Calculated properties

| formula | space group | theory | computed energy gap [eV] | expt. |
|---|---|---|---|---|
| C4CdHgN4S4 | No. 82 | HSE06 | 3.60 | band gap = 3.27 eV |